Calculated properties

Within r2SCAN meta-GGA, HfAl2MgO6 (space group R3) is found to have a lowest zone-center optical phonon frequency (negative if imaginary) of 200.4 1/cm, an orientationally averaged electronic relative permittivity εr,∞ of 3.522, a static refractive index n(0) averaged over directions of 1.877 and an optical anisotropy Δn (ne − no) of -0.044. Within r2SCAN meta-GGA, InCsBr3 (space group Imm2) ((001) biaxial strain, ε = -3%) is found to have a lowest zone-center optical phonon frequency (negative if imaginary) of 21.15 1/cm, an orientationally averaged electronic relative permittivity εr,∞ of 2.909 and a static refractive index n(0) averaged over directions of 1.706. Pb2Ge2STe3 (space group R3m) was studied in r2SCAN meta-GGA, where its volume per atom equals 29.7 Å³ per atom. As4S5 (space group P21/m) was studied in HSE06+D3(BJ), where its volume per atom equals 23.6 Å³ per atom. When it is measured, the volume is 25.16 Å³/atom (diffraction). GaOCl (gallium oxychloride) (space group Pmmn) was studied in rVV10, where its volume per atom equals 16.5 Å³ per atom. Within HISS, AlB2-type ZrB2 (space group P6/mmm) is found to have a N(E) within ~0.4 eV of EF of 0.089 states/eV per atom. full-Heusler SnPd2Sc was studied in r2SCAN meta-GGA, where its N(E) within ~0.2 eV of EF equals 0.450 states/eV per atom, its average Fermi velocity equals 5.300 10⁵ m/s, its free-carrier plasma energy averaged over all directions equals 4.521 eV and its directionally averaged resistivity–mean free path product equals 14.02 10⁻¹⁶ Ω m². AgNi2Cr (space group P4/mmm) was studied in HSE06 hybrid DFT, where its N(E) within ~0.2 eV of EF equals 0.532 states/eV per atom and its average Fermi velocity equals 4.248 10⁵ m/s. HgNaSbTe4 (space group I-4) was studied in HSE12s (remark: doubtful), where its harmonic average of the effective mass of holes over crystal directions equals 0.750 m_0. Within DFT (PBEsol), InGa3As3P (space group Pm) is found to have a lowest zone-center optical phonon frequency (negative if imaginary) of 50.83 1/cm. ZnSb2S (space group R3m) was studied in rVV10, where its lowest zone-center optical phonon frequency (negative if imaginary) equals 33.60 1/cm. Within DFT (PBEsol), PbMg5Se6 (space group C2/m) is found to have a computed bandgap energy of 1.58 eV.